FeCo2Ni in Fm-3m, no. 225 was studied in DFT-r2SCAN, where its volume equals 11 Å^3/atom. BaAg2SiS4 in I-42m, no. 121 was studied in DFT-r2SCAN, where its computed band gap Eg equals 1.4 eV. Experimentally, it has a band gap of 2.2 eV (powder, diffuse reflectance). Within DFT-PBEsol, half-Heusler YNiBi in F-43m (compare: mixture) is found to have a PBEsol band gap of 0.21 eV. NaZnSb in P4/nmm, no. 129 was studied in DFT-r2SCAN, where its formation enthalpy equals -0.4 eV atom⁻¹. CsCo2S3 in Cmcm, no. 63 was studied in DFT-r2SCAN, where its formation enthalpy equals -0.7 eV atom⁻¹. Cu2WO4 in I41/a, no. 88 was studied in r2SCAN+U, where its total magnetic moment per atom equals 0.0 μB/atom. Within DFT-r2SCAN, Tl2AlF5 in P4/mbm is found to have a total magnetic moment per atom of 0.0 μB/atom. Within DFT-PBE, Mn3Pt4Ga in P4/mmm, no. 123 is found to have a highest magnetic moment on any atom of 3.70 μ_B, a magnetisation μ0M of 0.00 T, an abs(P(EF)) of 0.0 % and an energy of the lowest non-ferromagnetic order relative to the ferromagnetic state of -281 meV per magnetic atom. Nb2AlC in R-3m, no. 166 was studied in r2SCAN+rVV10, where its ρ equals 6.33 g/cm3, its cohesive energy per atom equals 6.74 eV atom⁻¹ and its N(EF) equals 0.572 per eV per atom. When Nb2AlC (P63/mmc) is measured, the density is 6.5 g/cm³. 2H-TaS2 was studied in optB86b-vdW, where its formation enthalpy equals -1.1 eV atom⁻¹. When TaS2 (P63/mmc) is measured, the formation enthalpy is -354 kJ/mol (powder, Kubaschewski's thermochemical tables). Within r2SCANh, Li3SbS4 in I-42m, no. 121 is found to have a volume of 22 Å^3/atom. Within DFT-HSE06, Th2O3I2 in P-3m1, no. 164 is found to have a computed band gap Eg of 3.8 eV. ThPa4P5 in I4/m, no. 87 was studied in DFT-r2SCAN, where its bulk modulus K equals 132 GPa. Within DFT-r2SCAN, YCoB4 in Cmcm, no. 63 is found to have a modulus of rigidity of 172 GPa and an E of 410 GPa. Within r2SCAN+rVV10, RbTaBr6 in R-3, no. 148 is found to have a modulus of rigidity of 8 GPa and an E of 21 GPa. Ti3Se3SCl4 in P1, no. 1 was studied in HSEsol, where its formation enthalpy equals -1.5 eV atom⁻¹.